First-principles data

- fcc Cd: r²SCAN cell volume per atom 21.5 Å^3/atom; vs measured: Cd (P63/mmc): volume 21.59 Å³/atom (diffraction)
- IrSi in Pmmn, #59, at 8 gigapascals: PET-OMAD-S (machine-learned potential) cell volume per atom 13.0 Å^3/atom; vs measured: IrSi (Pnma) at ambient pressure: volume 13.99 Å³/atom (diffraction)
- Zr4CN3 in Pm-3m: GGA-PBE cell volume per atom 12.4 Å^3/atom
- Cs2PbSnI6 in P4/m, #83, at 4 gigapascals: LDA cell volume per atom 38.3 Å^3/atom
- NaGdO2 in I41/amd, #141, (001)-plane biaxial strain: +1%: PET-OMat-S (machine-learned potential) cell volume per atom 14.6 Å^3/atom; vs measured: unstrained NaGdO2 (I41/amd): volume 14.28 Å³/atom (diffraction)
- Cs2ClI in R-3m: GGA-PBEsol cell volume per atom 49.2 Å^3/atom
- SnO in P63mc, #186: rVV10 cell volume per atom 20.7 Å^3/atom; vs measured: SnO (P4/nmm): volume 18.13 Å³/atom (296 K, diffraction)
- AlB3N4 in P-6m2: MACE-MPA-0+D3(BJ) (machine-learned potential) cell volume per atom 10.6 Å^3/atom
- Mg2CuGe in F-43m: r²SCAN cell volume per atom 16.9 Å^3/atom
- InGa4P5 in I-4m2, #119: revPBE cell volume per atom 22.3 Å^3/atom
- HgAl2S4 in I-4, at 2 GPa: GGA-PBE cell volume per atom 22.3 Å^3/atom; vs measured: HgAl2S4 (I-4) at ambient pressure: volume 22.07 Å³/atom (diffraction)
- SrSO3 in P21/m: GGA-PBEsol cell volume per atom 13.9 Å^3/atom